Calculated properties

MACE-MPA-0 (machine-learned potential) gives tetragonal Co2FeNi2Pt3 (space group P4mm) a lowest q = 0 optical phonon frequency ν_opt (minus sign if imaginary) of 55.90 cm^-1.
PET-OMAD-S (machine-learned potential) predicts that Al2PAs (space group P-4m2) (+3% shear strain between [100] and [001]) has a strain energy per atom of 3.151 meV/atom and a shear stress of 1.538 GPa.
In experiments on AlIn3P4 (alloy, P63mc), the band gap is 2.05 eV (nanostructure, 300 K, cathodoluminescence). r2SCAN gives rhombohedral AlIn3P4 (space group R3m) a calculated direct band gap of 1.355 eV.
optB88-vdW gives tetragonal CaMgSn2 (space group P4/mmm) a DOS within ~0.2 eV of EF of 0.423 states/eV per atom.
PBE gives orthorhombic InN5Sc3Y (space group Cmcm) a conduction-band effective mass of 0.30 m0.
PBEsol gives trigonal Al2CPTi4 (space group P-3m1) an average volume per atom of 14.9 A^3/atom.
PBE gives Fe3PtSeTe3 (space group P3m1) a magnetic moment of 0.56 μ_B/atom.
PW91 predicts that cubic Al6Cd4O12S (space group I-43m) (remark: doubtful) has a directionally averaged hole effective mass (harmonic mean) of 5.374 m0.
PBE gives rhombohedral IGZO (InGaZnO4) (space group R3m) (ε_biax = +1.6% in the (0001) plane) a strain energy per atom of 4.568 meV/atom and an average in-plane stress (tensile positive) of 3.646 GPa.
RPBE predicts that copper (Cu) has a DOS within ~0.2 eV of EF of 0.314 states/eV per atom and an average band velocity magnitude at EF of 10.68 10⁵ m/s.
GFN1-xTB (tight binding) gives hexagonal MoS4Zr (space group P-6m2) (+3% biaxial (0001) strain at constant perpendicular cell length) (remark: doubtful: it relaxed to a cell whose proportions differ from the given one's by over 8%) a strain energy per atom of 18.94 meV/atom and an average in-plane stress (tensile positive) of 4.870 GPa.
AM05 predicts that orthorhombic hafnium silicate (HfSiO4) (space group Ima2) (-0.5% strain applied along the [100] axis) (remark: doubtful) has a directionally averaged hole effective mass (harmonic mean) of 2.027 m0.
SCAN gives orthorhombic Al2As2PSb (space group Imm2) (remark: doubtful) a DOS within ~0.2 eV of EF of 0.120 states/eV per atom.
r2SCAN+D3(BJ) gives trigonal AlIn2S2Te2 (space group P3m1) a D(EF) of 0.419 states/eV per atom.
PBE+D3(BJ) predicts that orthorhombic Ge4LiRb3 (space group Pnma) (in the unit cell of K3LiGe4) (remark: doubtful) has a directionally averaged hole effective mass (harmonic mean) of 0.604 m0.
LDA+U predicts that monoclinic FeO2S2Ta (space group P2/m) has a magnetic moment of 0.00 μ_B/atom.
r2SCAN predicts that orthorhombic Cd3Se2Te (space group Cmc21) (remark: without LO-TO splitting) has a highest-frequency Γ mode without LO–TO splitting of 184 cm^-1.
PBE gives trigonal ReSe4Sn (space group P-3m1) a magnetic moment of 0.15 μ_B/atom.
PBE predicts that trigonal GeSi2Sn (space group P3m1) has a DOS within ~0.2 eV of EF of 0.107 states/eV per atom.
PET-OMAD-S (machine-learned potential) gives trigonal AlAsGaSb (space group P3m1) a heat of formation of -0.19 eV atom⁻¹.
HSE06@PBE gives trigonal LuO3Y (space group P3m1) (ε_biax = -3% in the (0001) plane) a calculated energy gap of 5.97 eV.
PBEsol gives monoclinic AuNi2PtSi4 (space group Pm) a calculated density of 9.323 g/cm³, a mean nearest-neighbor separation of 2.354 Å, an a of 5.442 Å, a lattice constant b of 3.508 Å, a lattice constant c of 5.801 Å and a β (conventional cell) of 90.50 deg.
When InSb (F-43m) is measured, a = 6.479 Å (298 K) and the density is 5.77 g/cm³ (300 K). PBEsol gives zinc-blende InSb (space group F-43m) an a of 6.522 Å, a calculated density of 5.665 g/cm³ and a mean nearest-neighbor separation of 2.824 Å.
PET-MAD-S 1.6+D3(BJ) (machine-learned potential) gives hexagonal La2SSe2 (space group P-6m2) (ε_biax = -1.2% in the (10-10) plane) (remark: without LO-TO splitting) a highest-frequency Γ mode without LO–TO splitting of 318 cm^-1.